crystal & theory & volume per atom [Å³/atom] & experimental value \\
\hline
rhombohedral Al$_4$C$_3$ & MACE-MPA-0 (machine-learned potential) & 12 & volume = 11.42 Å³/atom (diffraction) \\